Simulation summary

ZnHfO₃ [R3̄] / TASK / electron effective mass m*: 1.72 m0
Zr₃SnO₈ [Cm] / optPBE-vdW / alloy formation enthalpy from the C2/m parent compounds SnO₂ and ZrO₂: -3.330 meV atom⁻¹
ordered CaCd₁.₅Zn₀.₅O₃ [C2] / vdW-DF2 (remark: doubtful) / hole effective mass (harmonic mean over directions): 2.243 m0
Hf₂ZrRh [P4/mmm] / SG4 / minimum optical phonon frequency ω_min at the Γ point (imaginary modes negative): 84.10 cm^-1
NbO [Pm-3m], +3% biaxial strain in the (110) plane / LDA (remark: without LO-TO splitting) / top zone-centre optical mode: 514 cm^-1
ordered Mg₀.₂₅Hg₀.₇₅Se₀.₂₅Te₀.₇₅ [R3m], -1.6% biaxial strain in the (0001) plane / SOGGA / energy relative to the unstrained structure: 3.927 meV atom⁻¹ / half-trace of the in-plane stress tensor (compression negative): -1.209 GPa
ordered Hg₀.₅Zn₀.₅S₀.₇₅Se₀.₂₅ [P3m1] / PBEsol / minimum optical phonon frequency ω_min at the Γ point (imaginary modes negative): 16.89 cm^-1
InGa₆P₅As₂ [R3m], -0.75% uniaxial strain along [11-20] / HSE06 / mean transverse strain ε_trans: 0.165 %
MgWPd₆ [P4/mmm] / PBEsol / elastic stiffness constant C33: 270.1 GPa / elastic stiffness constant C44: 112.8 GPa / Poisson's ratio (Hill): 0.288 / v_L (polycrystal): 5.157 km s⁻¹ / polycrystalline transverse sound velocity: 2.816 km s⁻¹ / Debye characteristic temperature from elastic data: 381.4 K
NaPS3 [Immm] / r2SCAN / formation energy from the elements: -0.7 eV atom⁻¹
Mo₃Rh₂Pt [P3m1] / r2SCAN / mean density of states in a window of roughly ±0.2 eV centred on E_F: 1.014 states/eV per atom / polarization-averaged intraband plasma energy: 6.027 eV / intraband plasma frequency ω_p (E ∥ ab): 6.931 eV / free-carrier plasma energy in the c direction: 3.592 eV / directionally averaged resistivity–mean free path product: 6.675 10⁻¹⁶ Ω m² / basal-plane ρλ: 5.158 10⁻¹⁶ Ω m²
BeTe [P42/mnm], at 4 GPa / RS-DDH / calculated E_g: 2.6 eV [experiment: BeTe (zinc blende, F-43m) at ambient pressure: band gap = 2.8 eV (300 K, indirect, optical reflection)]
CsSnSbBr₆ [P312] / PBEsol / Hill-averaged shear modulus G_H: 2.38 GPa / Young's modulus (Voigt–Reuss–Hill average): 6.62 GPa / elastic stiffness constant C11: 17.13 GPa / elastic stiffness constant C12: 13.41 GPa / elastic stiffness constant C13: 8.06 GPa
Ag4Cl3Br [I-42m], +1.5% uniaxial strain along [001] / PBEsol / V/N: 26 Å³ per atom
zinc oxide (ZnO), -2% biaxial strain in the (10-10) plane / PBEsol (remark: without LO-TO splitting) / top zone-centre optical mode: 537 cm^-1 [experiment: ZnO (P63mc): highest zone-centre phonon = 552 cm⁻¹ (the silent B1 mode, at 10 K, by inelastic neutron scattering, on a single crystal)]
GaGe₂SbSe₅ [P3m1], on the lattice of ScGe2SbSe5 / optPBE-vdW / calculated E_g: 0.0 eV
CsAcTeSe [R3m], +1% uniaxial strain along [11-20], other dimensions held / HISS / calculated lowest direct bandgap: 3.318 eV
Zr3N2 [R3m] / PBEsol / mean density of states in a window of roughly ±0.2 eV centred on E_F: 0.723 states/eV per atom / polarization-averaged intraband plasma energy: 3.110 eV / intraband plasma frequency ω_p (E ∥ ab): 3.073 eV / free-carrier plasma energy in the c direction: 3.183 eV / directionally averaged resistivity–mean free path product: 15.39 10⁻¹⁶ Ω m² / basal-plane ρλ: 15.99 10⁻¹⁶ Ω m²
Se₄O₉ [R3̄], -1% biaxial strain in the (0001) plane / rVV10 (remark: without LO-TO splitting) / top zone-centre optical mode: 715 cm^-1
anti-K2NiF4-type Ca₄Bi₂O, +1.5% shear strain between [100] and [001] / PBEsol (remark: without LO-TO splitting) / top zone-centre optical mode: 313 cm^-1
Si4GeSn3 [Pmm2] / MACE-MPA-0 (machine-learned potential) (remark: without LO-TO splitting) / top zone-centre optical mode: 376 cm^-1
RbLiTlSb [R3m] / HSE06 (remark: doubtful: it includes the strain energy of another functional's geometry) / formation energy from the elements: -0.4 eV atom⁻¹
Mg₄Pd₃In [P4/mmm] / PBEsol / V/N: 17 Å³ per atom
ordered Ba₂Mg₀.₅Cd₀.₅Bi₂ [Cm] / PBEsol / Hill-averaged shear modulus G_H: 15.48 GPa / Young's modulus (Voigt–Reuss–Hill average): 39.41 GPa / Γ-point frequency of the computational cell's topmost phonon branch: 216.4 cm^-1 / alloy formation enthalpy from the Cmc21 parent compounds Ba₂MgBi₂ and Ba₂CdBi₂: 0.260 meV atom⁻¹ / Poisson's ratio (Hill): 0.273 / v_L (polycrystal): 2.754 km s⁻¹
TiNbAl₄ [F4̄3m] / PET-MAD-S 1.6 (machine-learned potential) / formation energy from the elements: -0.4 eV atom⁻¹
ordered Na₀.₅Li₀.₅O [P6̄m2] / r²SCAN+D3(BJ)-ATM (remark: doubtful: the cell and its end members may not have kept one structure) / alloy formation enthalpy from the P6̄m2 parent compounds LiO and NaO: 185.2 meV atom⁻¹
Zr₂Ti₂PdPt₃Si₄ [Fmm2] / r2SCAN / V/N: 18 Å³ per atom
Sr2PdCuAs2 [P-6m2] / r2SCAN (remark: doubtful) / room-temperature resistivity: 27 uOhm cm
CdIrF₆ [R3̄] / SevenNet-l3i5 (machine-learned potential) / Hill-averaged shear modulus G_H: 8.17 GPa / Young's modulus (Voigt–Reuss–Hill average): 20.92 GPa / elastic stiffness constant C11: 22.99 GPa / elastic stiffness constant C12: 4.82 GPa / elastic stiffness constant C13: 16.81 GPa / elastic stiffness constant C33: 41.07 GPa
Pb3CdTe2S2 [Pmmm] / HSE06 (remark: doubtful) / electron effective mass m*: 0.19 m0
Ag₃Au₂Sn [C2] / r2SCAN / formation energy from the elements: 0.0 eV atom⁻¹
hexagonal diamond Si [P63/mmc], +2% biaxial strain in the (11-20) plane / SCC-DFTB (tight binding) (remark: without LO-TO splitting) / top zone-centre optical mode: 502 cm^-1 [experiment: unstrained Si (4-layer polytype, P63/mmc): highest zone-centre phonon = 516 cm⁻¹ (powder, Raman at room temperature)]